r²SCAN-L predicts that YAlN2 (yttrium aluminum nitride) (space group P2/m) has a harmonic mean of the directional hole effective masses of 0.430 m0.
Experiment gives unstrained FeCo2Ga (Fm-3m) a volume of 11.80 Å³/atom (diffraction). hybrid DFT (HSE06) gives full-Heusler FeCo2Ga (+0.8% biaxial strain parallel to (001)) an average volume per atom of 12.2 Å³/atom.
r²SCAN+rVV10 predicts that intermetallic MnRhPtAl (space group F-43m) has a DOS within ~0.2 eV of EF of 0.270 states/eV per atom, an average vF of 6.905 10⁵ m/s, a spin polarization near EF of 41.70 % and a largest single-site spin moment (m_max) of 4.010 μ_B.
DFT (PBEsol) gives Cu2GaScTe4 (copper gallium scandium telluride) (space group I-4) (remark: doubtful) a harmonic mean of the directional hole effective masses of 1.158 m0.
DFT (r2SCAN) predicts that SrCuO2 (strontium copper oxide) (space group Cmcm) (-3% biaxial strain parallel to (010)) has an average volume per atom of 13.7 Å³/atom.
r²SCAN+D3(BJ) gives ordered Sn0.5Si0.5P (space group Cm) a mass density of 3.700 g/cm3, a mean NN distance of 2.324 Å, a lattice constant a of 6.410 Å, a lattice constant b of 11.10 Å, a lattice constant c of 8.182 Å and a lattice parameter β (conventional cell) of 105.1 degrees.
DFT (PBEsol) predicts that Sc2S2Te (space group Immm) (+3% biaxial strain parallel to (100)) has a lowest q = 0 optical phonon frequency ν_opt (minus sign if imaginary) of 49.11 cm⁻¹.
DFT (PBEsol) gives CsMg4PAs2 (space group P4/mmm) an average volume per atom of 25.7 Å³/atom.
r²SCAN+rVV10 gives MnSF (space group P3m1) (remark: not the ground state) a lowest q = 0 optical phonon frequency ν_opt (minus sign if imaginary) of 173.2 cm⁻¹.
DFT (r2SCAN) gives Mn2CSb (space group P63/mmc) (on the lattice of Nb2CSb) (remark: without LO-TO splitting) a highest optical phonon frequency at Γ of 371 cm⁻¹.
PET-OMAD-S (machine-learned potential) predicts that MgZnO2 (space group P4/mmm) (+1% uniaxial strain along [110]) has an energy difference ΔE with respect to the unstrained lattice of 0.556 meV/atom and a σ (uniaxial, tension positive) of 1.837 GPa.
DFT (PBEsol) predicts that intermetallic BaMgGa (space group P4/nmm) (in the unit cell of BaMgSi) has a ρ(300 K) of 63.9 micro-ohm cm.
DD-r²SCANH predicts that Cs6H4IBr (space group C2/m) has a theoretical direct band gap of 5.266 eV.
SCAN predicts that Ba2GaAl (space group R3m) (+1.5% biaxial strain in the (0001) plane) (remark: doubtful) has an average vF of 2.544 10⁵ m/s.
DFT (LDA) gives TaBrCl (space group P3m1) (remark: doubtful: the cells may be in different spin or electronic states, so their differences needn't come from the stated change; without LO-TO splitting) a highest optical phonon frequency at Γ of 288 cm⁻¹.
MS0 predicts that MgCO3 (magnesium carbonate) (space group P321) (+2% uniaxial deformation along [0001], cell otherwise fixed) has an energy difference ΔE with respect to the unstrained lattice of 1.561 meV/atom and a σ (uniaxial, tension positive) of 3.307 GPa.